First-principles data

r²SCAN-L run on GaAl₃N₄ (Amm2, orthorhombic) finished: computed band gap = 3.53 eV; vs expt.: Al0.75Ga0.25N (alloy, wurtzite, P63mc): band gap = 5.25 eV (film, 300 K, deep-UV photoluminescence)
hybrid DFT (HSE06) run on BaCuGaSn₂ (I4mm, tetragonal) finished: computed band gap = 0.00 eV
hybrid DFT (HSE06) run on In2Al2SbAs3 (P-4m2), -0.75% uniaxial strain along [001] finished: computed band gap = 1.06 eV
DFT (r2SCAN) run on LaTaNbRu₃ (I4/mmm, tetragonal) finished: computed band gap = 0.00 eV
OFR2 run on BaSrPtBr (P21/m) finished: computed band gap = 0.00 eV
hybrid DFT (HSE06) run on ZrPtNi₄ (F-43m, cubic), P = 7.5 GPa finished: computed band gap = 0.00 eV
CAM-B3LYP run on HfZr2SiO8 (I-42m) finished: computed band gap = 9.06 eV
DFT (PBEsol) run on Al₆PAs₅ (P3m1, trigonal) finished: computed band gap = 1.54 eV